compound  symmetry  case  method  remark  result  measured
Tb12Mn6Pb  Im-3  -  GGA-PBE  -  formation energy per atom 0.04 eV atom⁻¹  -
GeHfO₄  F4̄3m, cubic  -  GGA-PBEsol  -  CBM effective mass 0.76 m_0  -
IrTiGe₂  Pmn2₁, orthorhombic  -  DFT-LDA  -  calculated energy band gap 0.00 eV  -
boron nitride (BN)  F4̄3m, cubic  at 6 GPa  MS2  -  V/N 5.8 Å3/atom  BN (F-43m) at ambient pressure: volume = 5.91 Å³/atom (diffraction)
VTaSe4  P-6m2  +0.8% biaxial strain in the (0001) plane  PBE+D3(BJ)  -  V/N 20.1 Å3/atom  -
ordered Mg₀.₇₅Zn₀.₂₅O  Pm3̄m, cubic  under uniaxial strain of -1.5% in the [111] direction  rigid-ion Morse (force field)  -  V/N 9.3 Å3/atom  -
3R-CuScO₂  -  under uniaxial strain of +1.2% in the [0001] direction  GGA-PBE  doubtful  uniaxial stress (tension positive) 3.581 GPa  -
SnNi₂LaSi  I4mm, tetragonal  -  RPBE  doubtful: it includes the strain energy of another functional's geometry  formation energy per atom -0.54 eV atom⁻¹  -